{"compound": "BiSbSeTe2", "system": "sheet", "method": "HSE06@PBE", "theoretical widest gap near the Fermi level [eV]": 1.121, "theoretical gap between filled and empty levels [eV]": 1.121}
{"compound": "In3Al3As5Sb", "space_group": "Cm, no. 8", "system": "neutral vacancy on the As sublattice (V_As) (next to 2 Al and 2 In), 36-atom cell", "method": "HSEsol", "remark": "doubtful: the step to a band edge, which was taken from another method's bands, may not hold here", "theoretical widest gap near the Fermi level [eV]": 0.843, "theoretical gap between filled and empty levels [eV]": 0.000}
{"compound": "InAlN2", "space_group": "P3m1, no. 156", "system": "neutral O in an interstitial position (O_i), 36-atom cell", "observed": "Al0.5In0.5N (alloy, wurtzite, P63mc): optical gap 2.56 eV (film, sputtered on sapphire, degenerate n-type 10^20-10^21 cm-3, Burstein-Moss shifted)", "method": "PBE0@PBE", "theoretical widest gap near the Fermi level [eV]": 2.836, "theoretical gap between filled and empty levels [eV]": 2.836}
{"compound": "MgSiN2", "space_group": "R3m", "system": "C substituting for N (4-fold site), 7.14% C", "observed": "undoped MgSiN2 (wurtzite-type superstructure, orthorhombic, Pna21): band gap 5.6 eV (powder, X-ray absorption and emission spectroscopy)", "method": "HSEsol", "theoretical widest gap near the Fermi level [eV]": 1.108, "theoretical gap between filled and empty levels [eV]": 0.000, "net spin moment of the cell [μB]": 1, "largest spin moment on one atom [μB]": 0.371}
{"compound": "potassium tetrafluorogallate (KGaF4)", "space_group": "I-4m2, no. 119", "method": "HSE06@PBE", "theoretical widest gap near the Fermi level [eV]": 7.667, "theoretical gap between filled and empty levels [eV]": 7.667}
{"compound": "aluminum nitride (AlN)", "space_group": "I4/mmm, no. 139", "system": "neutral vacancy on the Al sublattice (V_Al), under -2% of biaxial strain in the (001) plane, 32-atom cell", "observed": "undoped AlN (2H, P63mc): band gap 6.2 eV (300 K)", "method": "LDA", "remark": "doubtful: the moment doesn't fit the electron count, so bands are partly filled on this k-mesh", "theoretical widest gap near the Fermi level [eV]": 3.937, "theoretical gap between filled and empty levels [eV]": 0.000}
{"compound": "gallium(III) phosphide (GaP)", "space_group": "R-3m, no. 166", "system": "neutral Ga-on-P antisite defect (Ga_P), under +0.75% of biaxial strain in the (0001) plane, 28-atom cell", "observed": "undoped GaP (zincblende, F-43m): band gap 2.35 eV (0 K)", "method": "PBEsol", "theoretical widest gap near the Fermi level [eV]": 0.450, "theoretical gap between filled and empty levels [eV]": 0.000}
{"compound": "Na2LiRh3O6", "space_group": "C2/m, no. 12", "system": "neutral Rh-on-Na antisite defect (Rh_Na), 36-atom cell", "method": "r²SCAN+D3(BJ)", "theoretical widest gap near the Fermi level [eV]": 1.016, "theoretical gap between filled and empty levels [eV]": 1.016}
{"compound": "Mg2Zn3O5", "space_group": "R3m, no. 160", "observed": "Zn0.6Mg0.4O (alloy, wurtzite, P63mc): optical gap 4.35 eV (film, 298 K, approximate, excitonic absorption edge, barrier layers, optical transmittance)", "method": "LDA", "theoretical widest gap near the Fermi level [eV]": 1.432, "theoretical gap between filled and empty levels [eV]": 1.432}
{"compound": "MgPbSeTe", "space_group": "R3m, no. 160", "system": "neutral vacancy on the Se sublattice (V_Se), 28-atom cell", "method": "r2SCAN", "theoretical widest gap near the Fermi level [eV]": 0.971, "theoretical gap between filled and empty levels [eV]": 0.971}
{"compound": "hedenbergite (CaFeSi2O6)", "method": "PBEsol", "theoretical widest gap near the Fermi level [eV]": 0.918, "theoretical gap between filled and empty levels [eV]": 0.210}
{"compound": "MgZn2O3", "space_group": "R3, no. 146", "system": "Cu atom occupying a Zn lattice site (Cu_Zn) (site 2 of 2), 1 in 8", "observed": "MgZn2O3 (alloy, P63mc): band gap 3.99 eV (film, optical transmission)", "method": "PBE", "theoretical widest gap near the Fermi level [eV]": 0.936, "theoretical gap between filled and empty levels [eV]": 0.000}